Simulation summary

DFT-LDA predicts that K4MgAsP [R3m] (remark: doubtful: it includes the strain energy of another functional's geometry) has a formation enthalpy of -0.4 eV/atom.
DFT (PBEsol) predicts that ordered Si0.5Sn0.5 [I-4, no. 82] (+1.6% biaxial strain in the (001) plane, other dimensions held) has an electron effective mass of 0.12 mₑ.
HISS+SOC predicts that AgPd4Ca2Sb3 [P-4m2, no. 115] has a calculated band gap E_g of 0.0 eV.
CHGNet 0.3.0 (machine-learned potential) gives ScNiTlF6 [P312, no. 149] a V/N of 18 Å^3/atom.
r2SCAN meta-GGA gives NiCo2Ti [I-4m2, no. 119] (remark: doubtful) a V/N of 12 Å^3/atom.
PBE0 gives C2H6Se6 [P21/c] a calculated band gap E_g of 2.0 eV.
HSE06 hybrid DFT predicts that Ca4HfPtO8 [P2/m] (-4.5% biaxial strain in the (010) plane) has a calculated band gap E_g of 2.6 eV.
HSE06 hybrid DFT gives Gd2S3-type Y2O3 [Pnma] (-1% uniaxial strain along [010]) a calculated band gap E_g of 4.3 eV. Measurements on unstrained Y2O3 (Ia-3) find a band gap of 5.6 eV (approximate value).
DFT (PBEsol) predicts that NaAcPb2S4 [Cccm] has a formation enthalpy of -1.2 eV/atom.
r2SCAN meta-GGA gives NiFePt2Co6 [Amm2, no. 38] a DOS near E_F (about ±0.2 eV) of 0.814 states/eV per atom, a spin polarisation in the vicinity of the Fermi level of -62.92 % and a maximum spin magnetic moment on a single atom of 3.142 μB.
DFT (PBEsol) gives SnGeCSi5 [P222, no. 16] (+1.5% uniaxial strain along [001]) a V/N of 19 Å^3/atom.
MACE-MPA-0+D3(BJ) (machine-learned potential) gives Sc3LaSe6 [Imm2, no. 44] (remark: without LO-TO splitting) an ω_max(Γ) of 249 cm⁻¹.
HSE06 hybrid DFT predicts that Ru3AgNi2Pt2 [Pmm2, no. 25] has a calculated band gap E_g of 0.0 eV.
DFT-LDA gives V3Se4Te2 [P3m1, no. 156] (no spin) (remark: doubtful: it includes the strain energy of another functional's geometry) a ΔE with respect to the FM-initialized state of -7.35 meV per V atom.
DFT (PBEsol) gives ordered Cd0.75Zn0.25S0.75Te0.25 [P3m1, no. 156] (at 3 GPa) a V/N of 24 Å^3/atom.
r2SCAN meta-GGA predicts that PbSi7C3Ge5 [R3m, no. 160] (at 4 GPa) has a V/N of 17 Å^3/atom.
GW (G0W0 from r²SCAN) predicts that C2INO [P-1] has a calculated E_g^dir of 4.706 eV.
optPBE-vdW gives InFeF6 [R-3m, no. 166] (remark: not the ground state) a formation enthalpy of -2.1 eV/atom.
HSE06+BSE gives Nb2ZrCaO8 [I-4m2, no. 119] a binding energy E_b of the lowest-energy direct exciton of 0.573 eV, an optical reflectance for 589 nm light of 12.72 % and a 589 nm refractive index of 2.109.
r²SCAN+D3(BJ) gives Sc5SbTe4 [Immm, no. 71] (on the lattice of Sc5AsTe4) a DOS near E_F (about ±0.2 eV) of 0.600 states/eV per atom.
HSE06+D3(BJ) predicts that C12H4F4Br2O2 [P-1, no. 2] has a calculated E_g^dir of 2.424 eV and a directionally averaged hole effective mass (harmonic mean) of 2.333 mₑ.
PET-OMat-S (machine-learned potential) gives ThS2 [P4/nmm, no. 129] a V/N of 23 Å^3/atom. Experimentally, ThS2 (Pnma) has a volume of 22.29 Å³/atom (diffraction).
PBEsol+D3(BJ) predicts that C6Al2Cl10N2S4 [P-1, no. 2] (remark: doubtful) has an electron effective mass of 1.98 mₑ.
r2SCAN meta-GGA predicts that orthorhombic GeSe (+1.5% uniaxial strain along [010]) (remark: doubtful) has a directionally averaged hole effective mass (harmonic mean) of 0.394 mₑ.